Simulation summary

Bi₂PbTe₄, freestanding sheet / HSE06@PBE / calculated E_gap: 1.31 eV
ordered Sc₀.₆Al₀.₄N [I4/mmm, no. 139] / DFT-PBEsol / calculated E_gap: 0.17 eV
Rh₃MoZr₂ [R-3m, no. 166], biaxially strained by -3% in the (0001) plane / DFT-PBE / calculated E_gap: 0.00 eV
PdBa₂O₃ [Immm, no. 71], biaxially strained by +1.5% in the (001) plane / TPSS (remark: doubtful: the gap is so narrow that the bands may be crossed or inverted) / calculated E_gap: 0.06 eV
CuCaOS [Pmmm, no. 47] / LAK / calculated E_gap: 0.00 eV
ordered SnS₀.₆Se₁.₄ [Cm, no. 8], [010]–[100] shear strain: +2.25% / HSE06@PBE / calculated E_gap: 1.19 eV
CoTa [P-6m2, no. 187] / optB88-vdW / calculated E_gap: 0.00 eV
ordered Hg₀.₅Zn₀.₅Te [R3m, no. 160] / AM05 / calculated E_gap: 0.33 eV
PbHg2STe2 [P3m1] / WC (remark: doubtful: the gap is so narrow that the bands may be crossed or inverted) / calculated E_gap: 0.06 eV
Al₃BSb₂As₂ [Pmm2, no. 25] / SCAN / calculated E_gap: 0.19 eV
Ga₄Na [I4/mmm, no. 139], biaxially strained by -3.6% in the (001) plane / PBE+D3(BJ) / calculated E_gap: 0.00 eV
CdZnO2 [Pmc21], +3% uniaxial strain along [001], other dimensions held / DFT (LDA) / calculated E_gap: 0.00 eV
AlGa₂Y₃N₆ [Cm, no. 8] / LAK / calculated E_gap: 2.38 eV
VSi₂C₂Sn [P3m1, no. 156] / rev-vdW-DF2 / calculated E_gap: 0.00 eV
Nb₂O₅ [C2/m, no. 12] / PBE+U / calculated E_gap: 2.61 eV; vs experiment: Nb2O5 (phase not stated): band gap = 3.4 eV (approximate)
LiLaH₂F₂ [R3m, no. 160] / GW (G₀W₀@PBE) / calculated E_gap: 4.53 eV
WS₂ [P6₃/mmc, no. 194] / HSE06@PBE / calculated E_gap: 1.34 eV; vs experiment: band gap = 1.35 eV (layer-type)
WCSe [C2/m], on the lattice of WCS / r2SCAN+rVV10 / calculated E_gap: 0.00 eV
c-HfO₂ / GW (G₀W₀@PBE) / calculated E_gap: 5.21 eV; vs experiment: HfO2 (P21/c): band gap = 5.9 eV
Zn₂FeCr [P4/mmm, no. 123] / DFT-PBEsol (remark: not the ground state) / calculated E_gap: 0.00 eV
FeCd₂O₆, freestanding sheet / DFT-HSE06 / calculated E_gap: 0.00 eV
alpha-MnTe [P63/mmc], -0.5% uniaxial strain along [1-100] / DFT-PBEsol / calculated E_gap: 0.00 eV; vs experiment: unstrained MnTe (P63/mmc): band gap = 1.27 eV
SnK₂Cl₆ [P4/mnc, no. 128], same cell size and shape as K₂SnBr₆ / HSE06@PBE / calculated E_gap: 4.09 eV
Zn₄PbSe₅ [R3m, no. 160] / B3LYP / calculated E_gap: 1.69 eV